compound & space group & case & measured & theory & remark & result \\
\hline
orthorhombic NaCdAs & Pnma, #62 & - & - & HSE06 with spin–orbit coupling & - & Seebeck coefficient at zero doping and T = 300 K -223 μV K⁻¹; Seebeck coefficient at zero doping and T = 600 K -135 μV K⁻¹; Seebeck coefficient at zero doping and T = 900 K -110 μV K⁻¹ \\
monoclinic InAlSnF$_{6}$ & Cm, #8 & holes & - & r²SCAN with spin–orbit coupling & - & Seebeck coefficient at room temperature and a carrier concentration of 1e+18 cm⁻³ 766 μV K⁻¹; Seebeck coefficient at room temperature and a carrier concentration of 1e+19 cm⁻³ 568 μV K⁻¹; Seebeck coefficient at room temperature and a carrier concentration of 1e+20 cm⁻³ 370 μV K⁻¹; Seebeck coefficient at room temperature and a carrier concentration of 1e+21 cm⁻³ 175 μV K⁻¹ \\
HgAsP & R3m & - & - & r²SCAN+rVV10 & - & high-frequency edge of the phonon DOS 427 cm⁻¹; mean vibrational frequency 157 cm⁻¹; first-moment Debye temperature 302 K; largest phonon band gap 142 cm⁻¹; ZPVE 29.3 meV atom⁻¹; specific heat at constant volume at 298 K 0.226 J/(g K) \\
trigonal copper barium tin sulfide (BaCu$_{2}$SnS$_{4}$) & P3$_{1}$21, #152 & - & Debye temperature 275 K (from the low-temperature heat capacity, on a polycrystal) & r²SCAN & - & high-frequency edge of the phonon DOS 365 cm⁻¹; highest longitudinal-optic mode frequency at the Brillouin zone centre 365 cm⁻¹; mean vibrational frequency 174 cm⁻¹; first-moment Debye temperature 333 K; largest phonon band gap 31 cm⁻¹; ZPVE 32.3 meV atom⁻¹ \\
rhombohedral Zn$_{4}$TeSe$_{3}$ & R3m, #160 & - & - & HSE06 with spin–orbit coupling & - & intrinsic σ/τ at 900 K 0.0016 ×10¹⁸ per Ω m s \\
monoclinic In$_{6}$Se$_{7}$ & P2$_{1}$/m, #11 & holes & - & r²SCAN with spin–orbit coupling & The undoped crystal's own electrons and holes change the coefficient by 10 μV/K or more up to 10¹⁹ per cm³ at 300 K, up to 10¹⁹ at 600 K and up to 10²⁰ at 900 K, and the second set's often at heavier doping and lower temperature too. Those values, of which some even have their sign reversed, hang on the gap, and on giving electrons and holes the same relaxation time. r2SCAN usually makes a gap too narrow. HSE06 gives these bands a gap of 0.30 eV & Seebeck coefficient at 600 K and a carrier concentration of 1e+18 cm⁻³ -28 μV K⁻¹; Seebeck coefficient at 600 K and a carrier concentration of 1e+19 cm⁻³ 71 μV K⁻¹; Seebeck coefficient at 600 K and a carrier concentration of 1e+20 cm⁻³ 113 μV K⁻¹; Seebeck coefficient at 600 K and a carrier concentration of 1e+21 cm⁻³ 41 μV K⁻¹ \\
michenerite (BiPdTe) & - & - & - & r²SCAN+rVV10 & - & rms atomic displacement of bismuth per Cartesian direction at 0 K 0.034 Å; rms atomic displacement of palladium per Cartesian direction at 0 K 0.038 Å; rms atomic displacement of tellurium per Cartesian direction at 0 K 0.037 Å \\
tetragonal BaSe$_{2}$S & P$\bar{4}$2$_{1}$m, #113 & - & - & r²SCAN+rVV10 and r²SCAN & - & effective longitudinal optical phonon frequency 17 meV \\
monoclinic FeTaTe$_{3}$ & P2$_{1}$/m, #11 & - & - & r²SCAN+rVV10 & - & rms atomic displacement of iron per Cartesian direction at 298 K 0.103 Å; rms atomic displacement of tantalum per Cartesian direction at 298 K 0.091 Å; rms atomic displacement of tellurium per Cartesian direction at 298 K 0.099 Å \\
cubic TiFeRuGe & F$\bar{4}$3m, #216 & - & - & r²SCAN & - & largest squared electromechanical coupling factor for thickness-shear vibration 0.0 %; largest effective transverse piezoelectric coefficient of a clamped film 0.11 C m⁻²; maximum piezoelectric energy-harvesting figure of merit (FOM) 0.03 GPa \\
orthorhombic Mn$_{2}$(HPO$_{3}$)F$_{2}$ & Pnma, #62 & at T = 600 K & - & r²SCAN+U & - & size of cubic forces relative to harmonic forces in per cent for classical thermal motion 23; percent 4-phonon contribution to τ⁻¹ of heat-carrying phonons 16; wave-like tunneling share of κ$_{L}$ in percent 34 \\
triclinic BiCoO(AsO$_{4}$) & P$\bar{1}$, #2 & - & - & r²SCAN+U & - & high-frequency edge of the phonon DOS 871 cm⁻¹; highest longitudinal-optic mode frequency at the Brillouin zone centre 867 cm⁻¹; mean vibrational frequency 354 cm⁻¹; first-moment Debye temperature 679 K; largest phonon band gap 160 cm⁻¹; ZPVE 65.8 meV atom⁻¹ \\